First-principles data

1. Ga2S3 (space group C2/m): r2SCAN average volume per atom 19.5 A^3/atom [measured: Ga2S3 (Cc): volume 21.34 Å³/atom (294 K, diffraction)]
2. Ba5F12K2 (space group R-3m): r2SCAN+rVV10 average volume per atom 20.1 A^3/atom
3. LaNi2Al3 (space group Cmcm): r2SCAN average volume per atom 16.8 A^3/atom [measured: volume 17.06 Å³/atom (diffraction)]
4. W3Te2Se4 (space group Cmcm): r2SCAN+rVV10 average volume per atom 22.5 A^3/atom